Computed values

formula	space group	case	theory	result	measured
barium yttrium tantalate	C2/m	-	vdW-DF-cx	theoretical minimum direct energy gap 3.505 eV	Ba2YTaO6 (Fm-3m): band gap 4.6 eV (powder, diffuse reflectance)
F14 Nb1 Sr2 Ta1	Pm	+1.5% (001) biaxial strain, out-of-plane dimension fixed	r2SCANh	theoretical minimum direct energy gap 6.540 eV	-
KRb3Pd2H4	Amm2	-2.4% uniaxial strain along [010]	hybrid DFT (HSE06)	theoretical minimum direct energy gap 1.895 eV; energy relative to the unstrained structure 1.356 meV per atom; uniaxial stress (tension positive) -0.789 GPa	-
Zn2SSe	P-4m2	+1.6% biaxial strain in the (001) plane	hybrid DFT (HSE06)	theoretical minimum direct energy gap 2.759 eV	-